First-principles data

BiNbO4 (C2/c), -2% biaxial strain in the (001) plane
functional: DFT-HSE06
calculated min. direct gap: 3.839 eV
experiment: unstrained BiNbO4 (P-1): band gap 3.36 eV (powder, diffuse reflectance)

Mg3VO4 (P2/c)
functional: DFT-HSE06
calculated min. direct gap: 3.364 eV
max. atomic spin moment ms: 2.348 μ_B

Mg1 S7 Se1 Zn7 (P3m1), keeping the CdZn7S7Se lattice
functional: DFT (LDA)
calculated min. direct gap: 1.478 eV

BaHOBr (P63mc)
functional: r²SCAN+D3(BJ)
calculated min. direct gap: 5.205 eV

Hf1 S4 Sn1 (P3m1), +1.5% equibiaxial strain in (0001), other strain components zero
functional: GW (G0W0@HSE06)
calculated min. direct gap: 3.024 eV

O1 Zn1 (R3m)
functional: DD-PBE0
calculated min. direct gap: 2.389 eV
experiment: O1 Zn1 (P63mc): band gap 3.3 eV (298 K)

Al3PAs2 (P3m1), +0.8% biaxial strain in the (0001) plane
functional: DFT-HSE06
calculated min. direct gap: 2.941 eV

As2 Mg1 (Pna21)
functional: DFT-HSE06
calculated min. direct gap: 2.047 eV

Bi2 Br1 Cl1 Mg2 S4 (Cm)
functional: DFT-HSE06
calculated min. direct gap: 3.232 eV
directional harmonic mean hole mass ⟨1/mh*⟩⁻¹: 1.344 m_0
Voigt–Reuss–Hill shear modulus: 23.26 GPa
Hill Young's modulus EH: 57.11 GPa
Hill-averaged Poisson ratio: 0.228
longitudinal wave speed cL in a polycrystal: 3.637 km s⁻¹

Ba3 La1 O9 Y3 (R3)
functional: HISS+SOC
calculated min. direct gap: 5.697 eV

O2 Se1 Y2 (P-3m1)
functional: DFT-HSE06
calculated min. direct gap: 3.432 eV

LaCuO2 (P63/mmc)
functional: TM
calculated min. direct gap: 2.420 eV

C4 Hf1 Si3 (Amm2), keeping the TiSi3C4 lattice
functional: DFT-HSE06
calculated min. direct gap: 2.563 eV

Ga3 In1 O8 Zn2 (R-3m)
functional: GW (G0W0@r²SCAN)
calculated min. direct gap: 4.133 eV

CuAu-ordered CuInS2 (P-4m2), (100) plane strained biaxially by +3%
functional: DFT-HSE06
calculated min. direct gap: 1.003 eV
ΔE vs. the undeformed cell: 14.87 meV atom⁻¹
⟨σ∥⟩ (tension positive): 3.591 GPa
experiment: unstrained CuInS2 (chalcopyrite, I-42d): band gap 1.55 eV (single crystal, 4.2 K, photoluminescence)

ScNaSSe (R3m)
functional: DFT-HSE06
calculated min. direct gap: 3.270 eV

AlBN2 (R3m)
functional: SCAN0
calculated min. direct gap: 6.510 eV

zinc-blende BeSe (F-43m), -1.5% biaxial strain in the (001) plane
functional: DFT-HSE06
calculated min. direct gap: 5.460 eV
experiment: unstrained BeSe (zincblende, F-43m): smallest direct gap 5.5 eV (direct gap at zone centre)

Al2 O3 (R-3)
functional: DFT-HSE06
calculated min. direct gap: 7.931 eV
experiment: Al2 O3 (α, R-3c): band gap 8.8 eV (direct)

Ba1 Bi2 Sr2 (P-3m1), keeping the BaSr2Sb2 lattice
functional: DFT-HSE06
remark: doubtful: two programs disagree under PBEsol
calculated min. direct gap: 1.514 eV

γ-GaSe, -0.8% uniaxial strain parallel to [11-20]
functional: PBE0
calculated min. direct gap: 2.600 eV
experiment: unstrained GaSe (R3m): band gap 2.0 eV

As3 Ga4 P1 (I-42m), keeping the Al4PAs3 lattice
functional: ωB97X
calculated min. direct gap: 5.611 eV
experiment: As3 Ga4 P1 (alloy, F-43m): band gap 1.72 eV (film, photoluminescence)

half-Heusler YPdSb (F-43m), (001) plane strained biaxially by -1.2%
functional: DFT (LDA)
calculated min. direct gap: 1.128 eV

ZnTe (F-43m)
functional: DD-RSH-CAM
calculated min. direct gap: 2.414 eV
experiment: band gap 2.26 eV (298 K)

rhombohedral KNbO3 (R3m), +4.5% uniaxial strain along [11-20]
functional: DFT-r2SCAN
calculated min. direct gap: 3.719 eV

Mg3 O8 V2 (Cmce), +1% equibiaxial strain in (001), other strain components zero
functional: DD-RSH-CAM
calculated min. direct gap: 6.952 eV
experiment: unstrained Mg3 O8 V2 (Cmce): optical gap 3.85 eV (fundamental absorption boundary, optical absorption)

Ge1 Mn1 Rh1 Ti1 (F-43m)
functional: DFT-HSE06
calculated min. direct gap: 1.517 eV
directional harmonic mean hole mass ⟨1/mh*⟩⁻¹: 0.358 m_0
Voigt–Reuss–Hill shear modulus: 135.0 GPa
Hill Young's modulus EH: 338.0 GPa
C11: 394.2 GPa
C12: 143.1 GPa

S2 Ti1 (P63mc), (0001) plane strained biaxially by +2.4%
functional: r²SCAN+D3(BJ)
calculated min. direct gap: 0.611 eV

Cl1 I2 Li3 (Imm2), (001) plane strained biaxially by +1.5%
functional: HSE12s
calculated min. direct gap: 5.313 eV

zincblende MgSe, +2.25% equibiaxial strain in (111), other strain components zero
functional: DD-r²SCANH
calculated min. direct gap: 4.163 eV
experiment: unstrained MgSe (zinc blende, F-43m): band gap 4.05 eV (300 K)

Bi2 O6 Sr1 (P-31m), under 6 GPa pressure
functional: PBE0
calculated min. direct gap: 3.782 eV

Al2 Mg2 O5 (Ima2)
functional: DD-r²SCANH
calculated min. direct gap: 7.012 eV